First-principles data

[r2SCAN] La₃AgSiS₇ (P6₃): volume = 23.1 Å³/atom [expt.: volume = 22.67 Å³/atom (293 K, diffraction)]
[revPBE+D3(BJ)] orthorhombic tridymite (silicon dioxide) (C222₁): volume = 12.9 Å³/atom [expt.: volume = 15.08 Å³/atom (diffraction)]
[PET-OMat-S (machine-learned potential)] Ga₂PAs (P3m1): volume = 22.3 Å³/atom
[PET-OMat-S (machine-learned potential)] In3PAsSb (Imm2): volume = 30.7 Å³/atom
[PBEsol] Na₂Li₂AgCl₃Br₂ (Imm2): volume = 20.9 Å³/atom
[PBE] Al₃PAs₂ (P3m1): volume = 22.6 Å³/atom
[MACE-MPA-0 (machine-learned potential)] In₃GaPAs₂Sb (Pm): volume = 28.7 Å³/atom
[PBE] Pd₄Se₅S₃ (R3): volume = 19.4 Å³/atom